Calculated properties

InAl4P4As in Imm2, no. 44 by HSE06 => calculated lowest direct band-gap energy E_dir 1.976 eV
Ca2SnSe4 in Cmmm, no. 65 by HSE06 => onset energy of strong light absorption (abs. coeff. 10/μm) 2.684 eV, power reflection coefficient at 589 nm 20.78 %, RI at 589 nm 2.663, absorption index k at 589 nm 0.173, RI at 193 nm 2.434, absorption index k at 193 nm 1.991
cadmium aluminate in P-42m, no. 111 by HSE06 => elastic tensor component C33 186.9 GPa, elastic tensor component C44 37.55 GPa, Hill-averaged Poisson ratio 0.334
GaO in P41212 by PBEsol => average volume per atom 16.1 Å³ per atom
Ti5Ru3 in P4/mmm by PET-OMat-S (machine-learned potential) => elastic tensor component C44 73.29 GPa, Hill-averaged Poisson ratio 0.287, longitudinal wave velocity of the polycrystalline aggregate 6.128 km/s, speed of sound (shear waves, polycrystal) 3.347 km/s, θ_D from elastic constants 449.3 K
Fe6SnSi in R-3m, no. 166 by WC => electronic DOS in a window of about ±0.2 eV centered on the Fermi energy 0.755 states/eV per atom, spin polarization P close to the Fermi level -12.71 %, maximum local spin moment 2.477 Bohr magnetons
CaLa2HfO6 in R-3, no. 148 by MACE-MPA-0 (machine-learned potential) => elastic tensor component C44 46.75 GPa, Hill-averaged Poisson ratio 0.251, longitudinal wave velocity of the polycrystalline aggregate 5.042 km/s, speed of sound (shear waves, polycrystal) 2.907 km/s, θ_D from elastic constants 388.7 K
Cd7MgSeTe7 in R3m by HSE06 (remark: doubtful: it includes the strain energy of another functional's geometry) => E_form -0.66 eV per atom
HfV5Cr2 in I4/mmm, no. 139 by PBEsol => elastic tensor component C33 279.2 GPa, elastic tensor component C44 21.26 GPa, Hill-averaged Poisson ratio 0.412, longitudinal wave velocity of the polycrystalline aggregate 5.345 km/s, speed of sound (shear waves, polycrystal) 2.067 km/s, θ_D from elastic constants 294.0 K
Mo4CuPt2Ni in Amm2 by MACE-MPA-0 (machine-learned potential) => average volume per atom 14.4 Å³ per atom
CaTiCl6 in R-3m by PBEsol (remark: doubtful) => effective mass of electrons 3.21 m_0
Sc4Pt2PdNi in R-3m, no. 166 by BEEF-vdW (remark: doubtful: it includes the strain energy of another functional's geometry) => E_form -0.96 eV per atom
C12H12Br4CuN2 in P-1, no. 2 by PBEsol+DMFT => calculated band gap E_g 0.00 eV
BaMgAg in P4/nmm, no. 129 by r2SCAN+rVV10 (remark: doubtful: it includes the strain energy of another functional's geometry) => E_form -0.17 eV per atom
Ta5NbC3 in P31m by r2SCAN => mass density 13.77 g/cm3, mean NN distance 2.186 Å, a-axis length 5.394 Å, lattice parameter c 4.948 Å, average distance from the Ta site to its 3 nearest neighbors 2.189 Å
C5H9I4Hg2NO2 in P1 by rVV10 => frequency of the lowest Γ-point optical mode (negative values denote imaginary frequencies) 18.56 cm⁻¹
CrPtPdNi in P2/m by MACE-MPA-0 (machine-learned potential) (remark: not the ground state) => B_0 169 GPa
Cs2PdH6 in Fm-3m, no. 225 by r2SCAN => E_form -0.29 eV per atom
CaSbAsO6 in P312, no. 149 by evGW0@r2SCAN => calculated lowest direct band-gap energy E_dir 6.317 eV
SrMnO3 in R-3c, spins alternating (0001) planes by HSE06 => calculated band gap E_g 1.99 eV; vs expt.: SrMnO3 (4H hexagonal perovskite, P63/mmc): band gap 2.5 eV (film, UV-Vis transmission)
Na8Mo2N4SO3 in P1, no. 1 by PBEsol (remark: doubtful) => hole effective mass (harmonic mean over directions) 6.770 m_0
Ba2Ag2HfS5 in C2/m, no. 12 by HSE06 => calculated band gap E_g 1.26 eV
TeAsI in P2_1/m, no. 11, +2.4% biaxial strain in the (100) plane by GW (G0W0 from r2SCAN) => calculated band gap E_g 1.41 eV
LiMgIr4Sn4 in Pmm2, +1.5% biaxial strain in the (001) plane, other dimensions held by r2SCAN => mean NN distance 2.694 Å, minimum first-shell distance around Mg 2.771 Å, longest Mg–neighbour distance in the first coordination sphere 3.265 Å